First-principles data

Crystal & Space group & Case & measured & Functional & Remark & Result \\
\hline
YVSi$_2$ & #26 & - & - & DFT (LDA) & doubtful: it includes the strain energy of another functional's geometry & formation energy -0.5 eV atom⁻¹ \\
WC-type NbN & P-6m2 & (11-20) surface, 10.3 Å film & NbN (phase not stated): work function 3.92 eV & DFT-PBEsol & - & work function φ 4.1 eV \\
RuCoSi$_2$ & #4 & - & - & DFT-PBEsol & - & net magnetization 0.2 μB per atom \\
ZrB2 & Cmmm & - & ZrB2 (P6/mmm): volume 10.18 Å³/atom (diffraction) & PET-MAD-S 1.6 (machine-learned potential) & - & volume per atom 10 A^3/atom \\
tetragonal SnO & - & freestanding sheet, layer count 1 & - & DFT (LDA) & - & cleavage energy 0.5 J/m² \\
TaSi$_3$C$_2$Ge$_2$ & #8 & $\mathrm{Sb_{Si}}$ defect (site 1 of 3), 1 out of 9 & - & DFT (LDA) & - & density of states within about 0.4 eV of the Fermi energy 0.212 states/eV per atom \\
LaScH$_4$ & #166 & - & - & PET-OMat-S (machine-learned potential) & without LO-TO splitting & highest phonon wavenumber at q = 0 (without LO–TO splitting) 1194 cm-1 \\
BiSbTe$_3$ & #10 & - & - & r2SCAN+D4 & doubtful: it includes the strain energy of another functional's geometry & formation energy -0.2 eV atom⁻¹ \\
TiGeSi(110) surface & #22 & 8.5 Å thin film & - & DFT-PBEsol & - & work function φ 4.1 eV \\
FePdSi$_2$(001) surface & #4 & 18.7 Å thin film & - & DFT-PBE & doubtful & γ$_{surf}$ 1.5 J/m² \\
CdZnTe2 & P3m1 & - & - & DFT-PBEsol & - & calculated widest gap in the density of states around E$_F$ 0.729 eV; calculated highest occupied to lowest unoccupied eigenvalue gap 0.729 eV \\
ordered Cs$_{0.5}$Rb$_{1.5}$Se$_3$ & #8 & - & - & DFT-PBE & - & formation energy -0.8 eV atom⁻¹ \\
Ti$_3$VO$_8$ & #12 & - & - & HSE06+D3(BJ)-ATM & - & highest spin magnetic moment among all atomic sites 0.790 μB \\
ZrVS$_4$ & #7 & - & - & DFT-PBEsol & - & volume per atom 18 A^3/atom \\
ordered Sn$_{0.25}$Ge$_{0.75}$S$_{1.5}$Se$_{0.5}$ & #1 & - & - & DFT-r2SCAN & - & m$_e$* 0.48 m_e \\
inverse Heusler Mn$_2$RuSi(110) surface & - & 4.0 Å thin film & - & DFT-PBE & - & net magnetization 1.6 μB per atom \\
CsBiF$_6$(11$\bar{2}$0) surface & #148 & 8.0 Å thin film & - & DFT-PBEsol & - & γ$_{surf}$ 0.1 J/m² \\
TlGaSe$_2$(100) surface & #140 & 7.8 Å thin film & - & DFT-r2SCAN & - & electron affinity χ 4.8 eV \\
ZrSnSSe3 & P3m1 & P substituting for S, 1 in 4 & - & rev-vdW-DF2 & doubtful: it includes the strain energy of another functional's geometry & substitution energy E$_{sub}$ 2.3 eV \\
MgZnSiO$_4$ & #74 & $\mathrm{In_{Si}}$ defect, 1 out of 8 & - & DFT (LDA) & doubtful & total magnetic moment per cell 0.006 μB; highest spin magnetic moment among all atomic sites 0.000 μB \\
4H-SiC(10$\bar{1}$0) surface & #186 & film thickness: 8.0 Å, termination: H & bulk SiC (3C, F-43m): smallest direct gap 6.0 eV (298 K) & DFT-PBE & - & calculated smallest valence-to-conduction band gap at the same k-point 2.752 eV \\
WMo$_2$(010) surface & #69 & 6.7 Å thin film & - & rev-vdW-DF2 & - & work function φ 5.0 eV \\
CdTe & - & (10$\bar{1}$0) slab, approximately 12 Å thick, with S on the outermost Te sites & - & PBE0@PBE & - & calculated energy gap 2.3 eV \\
ordered Sn$_{0.1}$Ge$_{0.1}$Si$_{0.8}$C & #1 & - & - & DFT-PBE & - & volume per atom 11 A^3/atom \\
C11b Cr$_2$Al(110) surface & - & 10.3 Å thin film & - & DFT (LDA) & doubtful & work function φ 5.1 eV \\
ordered Sc$_{0.75}$Al$_{0.25}$N & #12 & neutral $\mathrm{V_{N}}$ defect (next to 2 Al and 4 Sc), 32-atom supercell, elemental reference states & - & DFT-PBE & - & formation energy 3.1 eV \\
ordered In$_{0.75}$Ga$_{0.25}$Se & #156 & - & - & PBE+D3(BJ) & - & lattice constant a 3.962 Å; c-axis lattice parameter 16.60 Å \\
Si7Ge & P-43m & - & - & PET-MAD-S 1.6 (machine-learned potential) & - & volume per atom 20 A^3/atom \\
Sn3GeO8 & Immm & neutral O vacancy (site 3 of 3), 24-atom cell, from the pure elements & - & rSCAN & doubtful: it includes the strain energy of another functional's geometry & formation energy 4.4 eV \\
1T-HfSe$_2$ & - & freestanding sheet, layer count 1 & - & DFT-HSE06 & - & electron affinity χ 4.8 eV \\
ScAl$_5$N$_6$ & #157 & - & - & DFT (LDA) & - & volume per atom 11 A^3/atom \\
C54-TiSi$_2$(010) surface & - & 8.2 Å thin film & - & DFT-PBEsol & - & γ$_{surf}$ 2.2 J/m² \\